First-principles data

Calculations on Na3BiS4 (I-43m) with r2SCAN meta-GGA (remark: without LO-TO splitting) yield a highest Γ-point phonon frequency of 332 cm-1.
With DFT (PBEsol), we obtain for HoCuSnCl6 (R3) (remark: without LO-TO splitting) a highest Γ-point phonon frequency of 289 cm-1.
With r2SCAN meta-GGA, we obtain for CrMn2P12 (C2/c) (remark: without LO-TO splitting) a highest Γ-point phonon frequency of 531 cm-1.
Calculations on LiTl2YF6 (Fm-3m) with r²SCAN+rVV10 (remark: without LO-TO splitting) yield a highest Γ-point phonon frequency of 486 cm-1.
Calculations on NaCu2TaSe4 (P-42m) with r²SCAN+rVV10 (remark: without LO-TO splitting) yield a highest Γ-point phonon frequency of 300 cm-1.
Calculations on AgInGeS4 (I-4) with r2SCAN meta-GGA (remark: without LO-TO splitting) yield a highest Γ-point phonon frequency of 375 cm-1.
With r²SCAN+rVV10, we obtain for NaLiZnCl4 (Pc) (remark: without LO-TO splitting) a highest Γ-point phonon frequency of 393 cm-1.
With r²SCAN+rVV10, we obtain for Cs4MgGe3Cl12 (R3m) (remark: without LO-TO splitting) a highest Γ-point phonon frequency of 306 cm-1.
With r²SCAN+rVV10, we obtain for AgVO3 (R3c) (remark: without LO-TO splitting) a highest Γ-point phonon frequency of 889 cm-1. Measurements on AgVO3 (C2/c) find a highest zone-centre phonon of 930 cm⁻¹ (powder, ATR-FTIR).
With r2SCAN meta-GGA, we obtain for TlAuZrTe3 (Cmc2_1) (remark: without LO-TO splitting) a highest Γ-point phonon frequency of 204 cm-1.
Calculations on Li3TlCl6 (P-31c) with r²SCAN+rVV10 (remark: without LO-TO splitting) yield a highest Γ-point phonon frequency of 308 cm-1.
With r2SCAN meta-GGA, we obtain for delafossite CuRhO2 (remark: without LO-TO splitting) a highest Γ-point phonon frequency of 695 cm-1.
Calculations on RbTh2PdAs3 (P-6m2) with r²SCAN+rVV10 (remark: without LO-TO splitting) yield a highest Γ-point phonon frequency of 209 cm-1.
Calculations on LaPaO4 (R-3m) with r2SCAN meta-GGA (remark: without LO-TO splitting) yield a highest Γ-point phonon frequency of 604 cm-1.
Calculations on Cs2Rb2MoO5 (C2) with r2SCAN meta-GGA (remark: without LO-TO splitting) yield a highest Γ-point phonon frequency of 794 cm-1.
With r2SCAN meta-GGA, we obtain for Ba3Te2O9 (P6_3/mmc) (remark: without LO-TO splitting) a highest Γ-point phonon frequency of 770 cm-1.
Calculations on Cs3GaWO6 (P2) with r2SCAN meta-GGA (remark: without LO-TO splitting) yield a highest Γ-point phonon frequency of 940 cm-1.
With r2SCAN meta-GGA, we obtain for CaSc2O4 (Pnma) (remark: without LO-TO splitting) a highest Γ-point phonon frequency of 692 cm-1.
With r2SCAN meta-GGA, we obtain for CsWF7 (Pa-3) (remark: without LO-TO splitting) a highest Γ-point phonon frequency of 698 cm-1.
Calculations on NaBeF3 (P2_1/c) with r²SCAN+rVV10 (remark: without LO-TO splitting) yield a highest Γ-point phonon frequency of 1009 cm-1.
With HSE06 hybrid DFT, we obtain for In2SiF6 (Fm-3m) (remark: without LO-TO splitting) a highest Γ-point phonon frequency of 718 cm-1.
With DFT (PBEsol), we obtain for Al2VO4(PO4) (P1) (remark: without LO-TO splitting) a highest Γ-point phonon frequency of 1162 cm-1.
With r2SCAN meta-GGA, we obtain for vacancy-ordered double perovskite Cs2ZrCl6 (remark: without LO-TO splitting) a highest Γ-point phonon frequency of 319 cm-1.
With r2SCAN meta-GGA, we obtain for AgBiO2 (P2_1/m) (remark: without LO-TO splitting) a highest Γ-point phonon frequency of 572 cm-1.